DFT results

At the r2SCAN level, cubic CaO₃Zr shows a mean electron mass of 0.53 m_e.

At the PBE+rVV10L level, MoSe₂Te₂W (space group P3m1) (biaxially strained by -0.5% in the (0001) plane) shows a hole mass (harmonic mean over directions) of 1.071 m_e.

According to GFN1-xTB (tight binding), AlAs₅Ga₇P₃ (space group Cm) (under uniaxial strain of +1.5% in the [001] direction) has a volume of 23.3 Å³/atom.

In experiments on Au3RbSe2 (P-3m1), the volume is 28.17 Å³/atom (diffraction). At the PBE level, Au₃RbSe₂ (space group P-3m1) shows a volume of 32.1 Å³/atom.

According to PBE, Ba4MgZnAs4 (space group I222) (-2.25% biaxial strain in the (001) plane, other dimensions held) has a mean electron mass of 0.34 m_e.

According to CHGNet 0.3.0 (machine-learned potential), PbFe2ZrO6 (space group R3) has a bulk modulus of 109 GPa.

According to LDA, Cd8S5Se3 (space group Pm) (+1% uniaxial strain along [001]) has a longest distance from Se to its first shell of neighbours of 2.616 Å and a mean transverse strain of -0.373 %.

At the PBEsol level, HgSe₂Te₂Zn₃ (space group Pmm2) (under uniaxial strain of +0.5% in the [100] direction) (remark: doubtful: the gap is so narrow that the bands may be inverted) shows a mean electron mass of 0.04 m_e.

As measured, unstrained CdSe (P63mc) has a band gap of 1.8 eV (295 K). According to HSEsol, CdSe (space group P3121) (on the lattice of HgSe) has a calculated band gap of 0.79 eV.

According to PET-OMat-S (machine-learned potential), hexagonal MoP has a lowest optical phonon at the zone centre (negative if imaginary) of 370.8 cm⁻¹.

According to PBEsol+D3(BJ), GaIn₃N₄ (space group Pm) (biaxially strained by -2% in the (001) plane) has an energy relative to the unstrained cell of 8.274 meV/atom and a mean in-plane stress, positive in tension of -4.661 GPa.

According to PBEsol, Ag₅CdGe₂ (space group Pmm2) has an energy of formation of 0.05 eV/atom.